Calculated properties

Formula & Symmetry & Method & Remark & Result & measured \\
\hline
Hf$_{4}$CuIn & P4/mmm & r2SCAN & - & real relative permittivity (n² − k²) at 633 nm 8.0; ε$_{2}$ at 633 nm 25 & - \\
Y$_{2}$Al$_{3}$ & Immm & r2SCAN & - & electric field gradient (EFG) V$_{zz}$ at yttrium nuclei -1.02 ×10²¹ V/m²; EFG asymmetry parameter η at the Y site 0.56 & - \\
Ag$_{2}$Cr$_{2}$AsS$_{6}$ & C2/m & r2SCAN & - & electric field gradient (EFG) V$_{zz}$ at silver nuclei -18.8 ×10²¹ V/m²; EFG asymmetry parameter η at the Ag site 0.08; electric field gradient (EFG) V$_{zz}$ at chromium nuclei 2.03 ×10²¹ V/m²; EFG asymmetry parameter η at the Cr site 0.47; unsigned quadrupole coupling constant (QCC) of Cr 7.37 MHz; highest pure quadrupole resonance frequency of chromium 3.82 MHz & - \\
C$_{14}$H$_{13}$AuClN$_{3}$ & P$\bar{1}$ & r2SCAN+rVV10 & - & ΔH$_{f}$ -0.04 eV per atom & - \\
MgSe & Pmmn & r2SCAN+rVV10 & - & number of electrons in occupied 4p states per Se atom 5.4; band center ε_4p − E$_{VBM}$ of occupied Se states -1.33 eV & - \\
C$_{6}$H$_{18}$ClN$_{3}$O$_{7}$S & P31c & r2SCAN+rVV10 & - & ⟨V$_{Bader}$⟩(C) 6.2 Å3; ⟨V$_{Bader}$⟩(H) 3.3 Å3; ⟨V$_{Bader}$⟩(O) 15.6 Å3; ⟨V$_{Bader}$⟩(N) 12.2 Å3; ⟨V$_{Bader}$⟩(S) 3.5 Å3; ⟨V$_{Bader}$⟩(Cl) 35.8 Å3 & - \\
Ra2LuBiO6 & Fm-3m & r2SCAN shifted to the HSE06 gap & - & refractive index in the long-wavelength limit 2.09; electronic dielectric constant 4.38; real refractive index (589 nm) 2.16; Abbe value 18; direct absorption edge (α = 1 μm⁻¹) 3.25 eV; theoretical energy difference ΔE (absorption onset minus band gap) 0.14 eV & - \\
Ti$_{3}$Al & Pmmn & r2SCAN & - & shear modulus 68.7 GPa; Young's modulus 170 GPa; Poisson's ratio σ 0.24; density 4.24 g/cc; bulk modulus 107 GPa; A^U 0.14 & Ti3Al (P63/mmc): shear modulus 59 GPa, Young's modulus 145 GPa (polycrystal, 298 K, stoichiometric binary), Poisson's ratio 0.31 (polycrystal, 298 K), density 4.2 g/cm³, bulk modulus 113 GPa \\
FePd9Al2 & P4/mmm & r2SCAN & metallic, and in good metals electrons carry most of the heat & B/G 3.21; longitudinal wave velocity 5.04 km s⁻¹; transverse elastic wave velocity v$_{t}$ 2.37 km s⁻¹; v$_{m}$ 2.66 km s⁻¹; characteristic Debye temperature Θ 326 K; minimum phonon thermal conductivity 0.92 W/(m·K) & - \\
Cs$_{2}$AgBiF$_{6}$ & Fm$\bar{3}$m & r2SCAN & - & hull distance 7 meV atom⁻¹; atomization energy per atom 3.66 eV per atom; density 5.65 g/cc; DFT+SOC formation energy -2.424 eV per atom & - \\
Ti$_{5}$NbAl$_{4}$ & P4/mmm & r2SCAN & - & ⟨V$_{Bader}$⟩(Ti) 13.0 Å3; ⟨V$_{Bader}$⟩(Nb) 21.8 Å3; ⟨V$_{Bader}$⟩(Al) 19.6 Å3 & - \\
Mg2CuAu4Sn & R-3m & r2SCAN & - & real relative permittivity (n² − k²) at 633 nm -18; ε$_{2}$ at 633 nm 23 & - \\
CoMnTe$_{2}$ & P$\bar{4}$m2 & r2SCAN+rVV10 & - & Co 3d contribution to N(E$_{F}$) in states per eV per Co atom 0.61; Mn 3d contribution to N(E$_{F}$) in states per eV per Mn atom 0.17; Te 5s contribution to N(E$_{F}$) in states per eV per Te atom 0.003; Te 5p contribution to N(E$_{F}$) in states per eV per Te atom 0.25 & - \\
SrY2Ga6 & P6/mmm & r2SCAN & - & wavelength of the reflectance dip 450 nm; reflectance at the dip 38 % & - \\
Sc4Ru5In & P4/mmm & r2SCAN & - & product of resistivity and electron mean free path along the least favourable axis 16.7 ×10⁻¹⁶ Ω m² & - \\
Ba4Pt2Br & R-3m & r2SCAN+rVV10 & - & shortest Ba–Pt distance 3.11 angstrom; shortest Ba–Br distance 3.48 angstrom & - \\
RaEuBr$_{4}$ & C2/c & r2SCAN+rVV10 & - & hull distance 51 meV atom⁻¹; atomization energy per atom 4.04 eV per atom; density 5.46 g/cc; DFT+SOC formation energy -2.362 eV per atom & - \\
Bi$_{2}$CuVO$_{7}$ & P$\bar{1}$ & r2SCAN+U & - & shortest V–O distance 1.68 angstrom; shortest Cu–O distance 1.82 angstrom; shortest Bi–O distance 2.28 angstrom & - \\
Sc$_{4}$AgP & F$\bar{4}$3m & r2SCAN & - & Sc 3d contribution to N(E$_{F}$) in states per eV per Sc atom 1.05; Ag 4d contribution to N(E$_{F}$) in states per eV per Ag atom 0.085; P 3p contribution to N(E$_{F}$) in states per eV per P atom 0.074 & - \\
Br$_8$Cu$_2$NaU & No. 2 & r2SCAN+U & - & ΔH$_{f}$ -1.13 eV per atom & - \\
La4P2Se & R-3m & r2SCAN+rVV10 & - & number of electrons in occupied 5d states per La atom 2.1; barycentre of the filled part of the La 5d band referenced to the Fermi energy -2.32 eV; number of electrons in occupied 4f states per La atom 0.1; barycentre of the filled part of the La 4f band referenced to the Fermi energy -2.13 eV; number of electrons in occupied 3p states per P atom 3.7; barycentre of the filled part of the P 3p band referenced to the Fermi energy -2.63 eV & - \\
Y$_{2}$PtZn$_{3}$ & Pmm2 & r2SCAN & - & color coordinate L* 86; CIELAB a* -4; b* coordinate in CIELAB colour space 16; chroma C* 16 & - \\
eskolaite (Cr$_{2}$O$_{3}$) & - & r2SCAN+U & - & K$_{0}$ 233 GPa & bulk modulus 238 GPa (eskolaite (corundum), 298 K, isothermal, K' fixed at 4) \\
Y$_{2}$MgFe$_{2}$ & P4/mbm & r2SCAN & - & real relative permittivity (n² − k²) at 633 nm -4.4; ε$_{2}$ at 633 nm 17 & - \\